First-principles data

1. CuCrNI in R3m, at 4 GPa: rev-vdW-DF2 (remark: not the ground state) net magnetization 0.78 μB per atom
2. c-boron nitride: rev-vdW-DF2 polycrystalline Poisson's ratio ν (Hill average) 0.119, Vickers hardness predicted by an empirical model 58.28 GPa, longitudinal wave speed cL in a polycrystal 16.02 km s⁻¹, aggregate shear-wave velocity VS 10.53 km s⁻¹, Debye temperature from elastic constants 1898 K; vs measured: Poisson's ratio 0.12 (single crystal, dense-aggregate value from single-crystal elastic constants), Vickers hardness 47 GPa (cubic), longitudinal speed of sound 16 km/s (zinc blende, orientational average, inelastic X-ray scattering), transverse speed of sound 11200 m/s (zinc blende, orientational average, inelastic X-ray scattering), Debye temperature 1700 K (zincblende)
3. lead-tin yellow type I in P4_2/mbc, (100) in-plane biaxial strain of +1.2%: PBEsol0 calculated band-gap energy 3.76 eV
4. TiO2 in P3221, +1.5% biaxial strain in the (0001) plane: DFT-PBEsol calculated band-gap energy 3.35 eV; vs measured: unstrained TiO2 (phase not stated): band gap 3.0 eV (bulk)
5. TiTa3C4 in Pmmm: PET-OMat-S (machine-learned potential) average volume per atom 11.0 Å³ per atom
6. BaSrRu2O6 in Amm2, +1.5% uniaxial strain along [100]: hybrid DFT (HSE06) (remark: doubtful) net magnetization 0.40 μB per atom
7. MnFePdNi in Pmmm: DFT-PBE electronic DOS in a window of about ±0.2 eV centered on the Fermi energy 1.037 states/eV per atom, spin polarization near the Fermi level -54.56 %, largest local magnetic moment (spin contribution) 3.359 μB
8. MnFe5 in P-3m1, ε_biax = +1.5% in the (0001) plane, all other strains zero: DFT (LDA) net magnetization 1.84 μB per atom
9. TaNbCo4 in R-3m: MACE-MPA-0 (machine-learned potential) K0 239 GPa
10. RuPtCo4Si6 in I-42m: DFT (LDA) calculated band-gap energy 0.00 eV
11. Li2In3Sn2Pb in Pmmm, (001) in-plane biaxial strain of +0.75%: PW91 (remark: doubtful) strain energy 0.224 meV per atom
12. SnZnO2 in P4mm: rev-vdW-DF2 (remark: doubtful) effective mass of electrons 0.32 mₑ
13. cesium silver indium chloride double perovskite, -1% [111] uniaxial strain: DFT-PBEsol (remark: doubtful) mean electronic dielectric constant ε∞ 4.001, isotropically averaged refractive index n(λ → ∞) 2.000
14. GaBCO, isolated sheet: DFT-PBEsol (remark: doubtful) conduction band minimum below the vacuum level 4.68 eV
15. Hf2NbTiO8 in P-42m, +1.6% [001] uniaxial strain: MACE-MPA-0 (machine-learned potential) strain energy 3.109 meV per atom, σ_uniaxial (tensile > 0) 5.697 GPa
16. SnGe7 in Cm, (001) in-plane biaxial strain of -1%: DFT-PBE electronic DOS in a window of about ±0.2 eV centered on the Fermi energy 0.043 states/eV per atom, strain energy 1.783 meV per atom, mean biaxial stress (tension positive) -1.137 GPa
17. lithium gallium telluride in R3m: MACE-MPA-0 (machine-learned potential) second-order elastic constant C44 9.59 GPa
18. LiPd3 in Pm-3m: DFT-PBEsol average volume per atom 13.9 Å³ per atom
19. SnZn3Te4 in P4/mmm: DFT-PBE formation energy per atom -0.17 eV/atom
20. Y6ScAlN8 in C2/m: DFT (r2SCAN) (remark: doubtful: it includes the strain energy of another functional's geometry) formation energy per atom -1.84 eV/atom
21. ZrGe3O8 in Pmmm: hybrid DFT (HSE06) calculated band-gap energy 2.63 eV
22. CuBiOTe in P4/nmm, +3% [001] uniaxial strain: DFT-PBE length of lattice vector a 4.028 Å, c-axis length 10.03 Å, theoretical density 8.488 g/cm3, average nearest-neighbor distance 2.528 Å, minimum distance from Bi to its nearest neighbors 2.373 Å, largest Bi–ligand distance in the first coordination shell 2.373 Å; vs measured: unstrained CuBiOTe (P4/nmm): a = 4.04, c = 9.52 Å (powder)
23. NbAs in I41md: DFT-PBEsol average volume per atom 17.2 Å³ per atom; vs measured: volume 17.39 Å³/atom (diffraction)
24. GeSi11 in R3: DFT (LDA) (remark: doubtful) static dielectric constant κ 13.6
25. CsNaPdI2Br4 in I-4m2, at 3 GPa: DFT (r2SCAN) average volume per atom 30.6 Å³ per atom
26. MgInAlO4 in R3m, pressurized to 4.5 GPa: RPBE effective mass of electrons 0.33 mₑ
27. Li2SrTaNbO7 in I4mm: DFT-PBEsol average volume per atom 11.7 Å³ per atom
28. Li2Co3VO8 in R-3m: PBE+U formation energy per atom -1.83 eV/atom
29. vanadium monotelluride in Cmcm: DFT-PBEsol largest local magnetic moment (spin contribution) 1.896 μB
30. rhenium sulfide selenide in P-6m2, lattice parameters set to WSeS values: PBE+D3(BJ) net magnetization 0.05 μB per atom
31. WMo3N4 in C2/m: PET-OMAD-S (machine-learned potential) lowest zone-center optical phonon frequency (negative if imaginary) -74.23 cm⁻¹
32. SnSi3C2Ge2 in Cm, (010) in-plane biaxial strain of -1%: DFT-PBE largest Ge–ligand distance in the first coordination shell 3.067 Å, strain along the (010) plane normal 0.331 %